First-principles data

Task: estimate the DFT (PBE) result for B₈C₆Mn (Imma).
Answer: lattice constant a 5.927 Å, lattice constant b 9.478 Å and lattice constant c 7.472 Å

Q: What does DFT (PBE) give for CdSe₅Zn₄ (I-4m2) (shear strain of +1.5% between the [110] and [001] directions)?
A: The theoretical smallest direct gap is 0.910 eV.
Experimentally, Cd0.2Zn0.8Se (alloy, zincblende, F-43m) has a band gap of 2.37 eV (film, 300 K, spectroscopic ellipsometry).

Task: estimate the PET-OMAD-S (machine-learned potential) result for BiHf₂KO₆ (Amm2) (biaxially strained by +0.8% in the (001) plane).
Answer: volume 14.1 Å³/atom

Q: What does DFT (PBE) give for Au (Fm-3m) (+4.5% biaxial strain in the (001) plane)?
A: The volume is 18.1 Å³/atom.
When unstrained Au (Fm-3m) is measured, the volume is 16.88 Å³/atom (293 K, diffraction).

Task: estimate the DFT (PBEsol) result for Al₂AsSb (Pmn2₁) (ε_[010] = -1.5%, uniaxial) (remark: doubtful).
Answer: mean electronic relative permittivity 11.11 and long-wavelength refractive index (mean over directions) 3.334

Task: estimate the DFT (PBEsol) result for Au₃Co₃Sb₂ (P4mm).
Answer: formation energy 0.16 eV/atom

Q: What does DFT-LDA give for rutile O₂Sn (at 8 GPa)?
A: The mean electron effective mass is 0.22 m_e.
When O2Sn (P42/mnm) at ambient pressure is measured, the electron mass is 0.3 m_e (density-of-states).

Task: estimate the PBE0@PBE result for Se₃TeW₂ (P3m1) (at 4 GPa).
Answer: theoretical band gap 1.66 eV

Q: What does r2SCAN meta-GGA give for BrCu₂H₃O₃ (R-3m)?
A: The density of states within about 0.4 eV of the Fermi level is 0.417 states/eV per atom.

Q: What does DFT-LDA give for ZrSe2 (P-3m1) (at 3 GPa)?
A: The elastic constant C44 is 25.96 GPa and the Poisson's ratio (Hill average) is 0.239.

Q: What does DFT (PBE) give for O₃SnZn (Pnma)?
A: The volume is 11.5 Å³/atom.

Task: estimate the AM05 result for thortveitite-type Mn₂O₇P₂ (biaxially strained by -1% in the (100) plane).
Answer: largest spin moment on one atom 4.585 μB, energy relative to the unstrained cell 1.421 meV/atom and mean in-plane stress, positive in tension -2.008 GPa

Q: What does DFT (PBE) give for B₄NPSb₂ (R3m)?
A: The volume is 14.0 Å³/atom.

Q: What does r2SCAN meta-GGA give for C₂SiW (Cm)?
A: The shortest distance from C to its first shell of neighbours is 1.826 Å and the longest distance from C to its first shell of neighbours is 2.170 Å.

Q: What does DFT (PBEsol) give for KAgAlF5 (Pmmm) (+2.25% shear strain between [001] and [100]) (remark: doubtful)?
A: The hole mass (harmonic mean over directions) is 4.947 m_e.

Q: What does DFT (PBE) give for CdGa₂Te₄ (I-4) (keeping the CdIn₂Te₄ lattice) (remark: without LO-TO splitting)?
A: The highest zone-center phonon frequency is 184 cm-1.
As measured, unstrained CdGa2Te4 (I-4) has a highest zone-centre phonon of 234 cm⁻¹ (Raman scattering).